Cr3Re2B (P4132) by DFT-PBE => largest local magnetic moment (spin contribution) 0.000 μB
ordered Ta0.5Nb1.5VN3 (P3m1), (0001) in-plane biaxial strain of -0.75% by DFT-PBE => DOS near EF (about ±0.4 eV) 0.169 states/eV per atom, strain energy 2.737 meV/atom, mean in-plane stress σ∥ (positive = tensile) -5.580 GPa
In2AlSbAs2 (Imm2) by DFT-PBEsol => volume per atom 28 Å³ per atom
theta-tantalum mononitride, uniaxially strained by +1.2% along [0001] by PET-OMat-S (machine-learned potential) (remark: without LO-TO splitting) => highest-frequency Γ mode without LO–TO splitting 513 cm-1
CdHgBr4 (P-4m2), -0.75% biaxial strain in the (001) plane by PBE+D3(BJ) => lattice constant a 4.143 angstrom, lattice parameter c 11.54 angstrom, mass per unit volume 5.305 g/cc, average nearest-neighbor distance 2.647 angstrom, shortest Cd–X distance (X in the first shell) 2.630 angstrom, longest center-to-vertex distance in the Cd coordination polyhedron 2.630 angstrom
rock-salt CrN (Fm-3m), -3% uniaxial strain along [111], other dimensions held by DFT-PBE (remark: not the ground state; doubtful: the average over energy may be far from the value at the Fermi level itself, and can even change the other way) => DOS near EF (about ±0.2 eV) 1.181 states/eV per atom
TiW2N3 (I4/mmm), constrained to the ZrW2N3 lattice by r²SCAN+SOC => calculated band gap 0.0 eV
K2TaNbO6 (Fm-3m) by DFT-r2SCAN => volume per atom 13 Å³ per atom
ordered SnS1.25Se0.75, 2D slab by MS2 => calculated direct band gap 1.369 eV
Ta3SbO10 (Pm), +1.6% strain along the [100] axis, no transverse cell relaxation by HSE06@PBE => calculated band gap 3.6 eV
LiInSn2O6 (R3), constrained to the LiInTi2O6 lattice by PBE+U => calculated direct band gap 2.654 eV
ordered MoTe1.5S0.5, 2D slab, +4.8% equibiaxial in-plane strain by r²SCAN+SOC (remark: doubtful) => ionization potential (IP) 4.8 eV
ordered K0.5Li0.5Ta0.5Nb0.5O3 (C2) by DFT-PBE (remark: doubtful) => average electron effective mass 2.76 m0
Zr3Te2S (R32), +1.6% biaxial (0001) strain at constant perpendicular cell length by PET-OMat-S (machine-learned potential) => lowest Γ-point phonon frequency excluding acoustic modes (imaginary reported as negative) 103.4 cm-1
BeHg3O4 (I-42m) by AM05 => calculated band gap 0.0 eV
SnSe (tin monoselenide) (P4/nmm) by rev-vdW-DF2 (remark: without LO-TO splitting) => highest-frequency Γ mode without LO–TO splitting 126 cm-1
GeC (R-3m) by GLLB-SC (remark: doubtful) => average electron effective mass 0.39 m0
YInSc2Al2N6 (C2), +1.6% strain along the [010] axis, no transverse cell relaxation by PET-OMAD-S (machine-learned potential) => strain energy 3.497 meV/atom, σ (uniaxial, tension positive) 6.205 GPa
SnHfO4 (I41md) by DFT-PBE => lowest Γ-point phonon frequency excluding acoustic modes (imaginary reported as negative) 73.27 cm-1, average high-frequency dielectric constant 4.601, directionally averaged long-wavelength refractive index 2.145, birefringence n∥ − n⊥ relative to the optic axis 0.124
GaAl2P3 (I-4m2), (100) in-plane biaxial strain of -1% by DFT-PBEsol => ε(0) 11
Ni2SbBr (P-4m2) by PET-OMat-S (machine-learned potential) => elastic tensor component C44 10.17 GPa, νH 0.386, longitudinal sound velocity vl (polycrystalline) 3.342 km s⁻¹, polycrystalline transverse sound velocity 1.440 km s⁻¹, ΘD (elastic) 176.2 K
Hf3Nb2O10 (I4/mmm) by DFT (LDA) (remark: doubtful: the average over energy may be far from the value at the Fermi level itself, and can even change the other way) => DOS near EF (about ±0.4 eV) 0.543 states/eV per atom
VTiCN (Cm) by DFT-r2SCAN => ⟨d⟩ from the V site to its 6 NNs 2.086 angstrom
B2 IrAl (Pm-3m) by DFT (LDA) => compression modulus 260 GPa
Bi3ScSe3Te3, 2D slab by DFT (LDA) (remark: doubtful) => E_vac − E_CBM 5.4 eV
ordered Mg0.5Zn0.5O (R-3m) by WC (remark: doubtful: it includes the strain energy of another functional's geometry) => E − E(C2/m) 4.20 meV/atom
ordered Zr0.5Ti0.5O2 (P-4m2), at 6 gigapascals by rSCAN => calculated band gap 2.8 eV; vs measured: Zr0.5Ti0.5O2 (alloy, Pbcn) at ambient pressure: band gap = 3.65 eV (diffuse reflectance at room temperature)
ordered K0.5Na0.5ZnF3 (Fm-3m), +3% strain along the [001] axis, no transverse cell relaxation by DFT-PBE => average electron effective mass 0.45 m0
GeSi3O8 (C2/m), +1.5% biaxial strain in the (100) plane by rigid-ion Morse (force field) => volume per atom 9 Å³ per atom
Hf (Fm-3m) by PET-OMat-S (machine-learned potential) => polycrystalline shear modulus in the Voigt-Reuss-Hill approximation 39.27 GPa, E_VRH 102.7 GPa, elastic tensor component C11 115.9 GPa, elastic tensor component C12 75.03 GPa, elastic tensor component C44 60.73 GPa, νH 0.307; vs measured: Hf (P63/mmc): shear modulus = 54.7 GPa (298 K, ultrasonic interferometry); Hf (hcp, P63/mmc): Young's modulus = 138 GPa, Poisson's ratio = 0.3
Sr3PCl3 (Pm-3m), constrained to the Ca3PCl3 lattice by DFT-PBE => birefringence n∥ − n⊥ relative to the optic axis 0.000
Mo4Mn2InO17 (P-3m1) by PBE+U => lattice constant a 5.537 angstrom, lattice parameter c 14.24 angstrom